DFT results

PET-OMat-S (machine-learned potential) gives intermetallic TiTa4Co5 in P4/mmm an average volume per atom of 13.9 Å^3/atom.
TASK gives intermetallic Ti4RhCo3 in P4/mmm a magnetization M of 0.42 Bohr magnetons per atom.
PET-OMat-S (machine-learned potential) predicts that Mg3ZnSe2Te2 in R3m has a single-crystal elastic constant C44 of 13.41 GPa, a Poisson's ratio (Hill) of 0.330, a vL (polycrystal) of 3.968 km s⁻¹, a polycrystalline transverse sound velocity of 1.999 km s⁻¹ and a θD from elastic constants of 216.1 K.
PBEsol predicts that Ge3SnSSe3 in Cm has an average of the 6 shortest interatomic distances from the Ge site of 2.797 Å.
r2SCAN gives Ba2AlO3Br in P4/nmm an average volume per atom of 18.5 Å^3/atom.
HSE06 predicts that Mn2N (manganese nitride) in P6_3/mmc has a lowest Γ-point phonon frequency excluding acoustic modes (imaginary reported as negative) of 170.2 cm⁻¹.
PBEsol predicts that wurtzite MnS (1.5 GPa) (remark: not the ground state) has an orbital part of the moment on the most strongly magnetic element of 0.006 μB.
HSE06 gives CaPbGe2O6 in Fm-3m an average volume per atom of 10.9 Å^3/atom.
PET-OMAD-S+D3(BJ) (machine-learned potential) gives Sb4TeSe3I4 in P3m1 a lowest Γ-point phonon frequency excluding acoustic modes (imaginary reported as negative) of 52.54 cm⁻¹.
r2SCAN predicts that Sr2CdSeO6 in Fm-3m (remark: doubtful) has a mh* (harmonic average over directions) of 1.286 m₀.
r2SCAN gives Ti3CrB4 (titanium chromium boride) in R-3m an average volume per atom of 10.8 Å^3/atom.
MACE-MPA-0 (machine-learned potential) gives RhAgPtAl5 in P3m1 a single-crystal elastic constant C11 of 135.9 GPa, a single-crystal elastic constant C12 of 153.5 GPa, a single-crystal elastic constant C13 of 62.78 GPa, a single-crystal elastic constant C33 of 190.9 GPa and a single-crystal elastic constant C44 of -89.51 GPa.
PBEsol predicts that Hg8Ge (mercury germanide) in I4/mmm has a density of states N(E) averaged over approximately EF ± 0.2 eV of 0.397 states/eV per atom.
SCAN+rVV10 gives ZrMo2O8 (zirconium molybdenum oxide) in P-3m1 (6 GPa) (remark: doubtful) a me* of 0.87 m₀.
PBEsol gives VRu5ZrN7 (vanadium ruthenium zirconium nitride) in R3m an E_f of 0.02 eV per atom.
WC predicts that intermetallic Hf3Ru4Zn in R-3m has a density of states N(E) averaged over approximately EF ± 0.2 eV of 0.507 states/eV per atom.
r2SCAN gives intermetallic ScPt2Ga7 in I4/mmm (+2.4% (110) biaxial strain, out-of-plane dimension fixed) a nearest-neighbor distance averaged over all atoms of 2.643 Å, a minimum first-shell distance around Pt of 2.537 Å and a distance from platinum to the furthest atom in its first coordination sphere of 2.651 Å.
PBEsol gives Fe3N (iron nitride) in P-6m2 a lowest Γ-point phonon frequency excluding acoustic modes (imaginary reported as negative) of 131.0 cm⁻¹.
r²SCAN-L predicts that intermetallic TaMoCo5Ni in P4/mmm (remark: doubtful: it includes the strain energy of another functional's geometry) has an E_f of -0.09 eV per atom.
HSE06 gives CaSn4Se5 (calcium tin selenide) in R-3m ([0001]–[11-20] shear strain: +2.4%) a theoretical VBM–CBM gap of 0.22 eV.
rev-vdW-DF2 gives InAlP2 in P-4m2 (+3% uniaxial strain along [001]) a theoretical direct band gap of 1.554 eV. Experimentally, In0.5Al0.5P (zincblende random alloy, F-43m) has a smallest direct gap of 2.6 eV (film, low-temperature optical absorption).
rVV10 gives C2H6N10O2 in P-1 (4 GPa) an average volume per atom of 7.9 Å^3/atom. When C2H6N10O2 (P-1) at ambient pressure is measured, the volume is 8.77 Å³/atom (298 K, diffraction).
GFN1-xTB (tight binding) gives GaAl3P2As2 in Cmm2 an average volume per atom of 21.8 Å^3/atom.
LDA predicts that intermetallic Ta2MoOs in Fm-3m (+3% (111) biaxial strain) has a density of states N(E) averaged over approximately EF ± 0.2 eV of 0.276 states/eV per atom and an average electron speed at the Fermi level of 4.521 10⁵ m/s.
r²SCAN+SOC predicts that Ir4Rh4Zn4Al3In in P-42m has a theoretical VBM–CBM gap of 0.00 eV.
LDA gives CS2 in P4_2/mnm (1 GPa) an average volume per atom of 21.0 Å^3/atom.
r²SCAN+D3(BJ) gives C16H20S2 in P-1 an E_f of -0.12 eV per atom.
r2SCAN predicts that intermetallic Pt8CuAg in P4/m has an E_f of -0.03 eV per atom.
PET-OMat-S (machine-learned potential) gives intermetallic MoSn4 in I-42m an average volume per atom of 24.6 Å^3/atom.
r2SCAN predicts that TiWPt2Si4 (titanium tungsten platinum silicide) in P2/m has a density of states N(E) averaged over approximately EF ± 0.2 eV of 0.382 states/eV per atom.
PBEsol gives TiV2CrC4 (titanium vanadium chromium carbide) in R3m (lattice parameters set to ZrV2CrC4 values) a magnetization M of 0.17 Bohr magnetons per atom.
AM05 predicts that intermetallic Ni2CuAl3 in P3m1 (lattice parameters set to Ni2AgAl3 values) has a density of states N(E) averaged over approximately EF ± 0.2 eV of 0.481 states/eV per atom.